In the lab, SiO2 (P42/mnm) shows a highest zone-centre phonon of 966.2 cm⁻¹ (Raman). PET-OMAD-S (machine-learned potential) predicts that stishovite (silicon(IV) oxide) (P4_2/mnm) (remark: without LO-TO splitting) has a top zone-centre optical mode of 911 cm^-1.
WC gives AuGa2 (Fm-3m) a mean density of states in a window of roughly ±0.2 eV centred on EF of 0.313 states/eV per atom and an average band velocity magnitude at EF of 11.57 10⁵ m/s.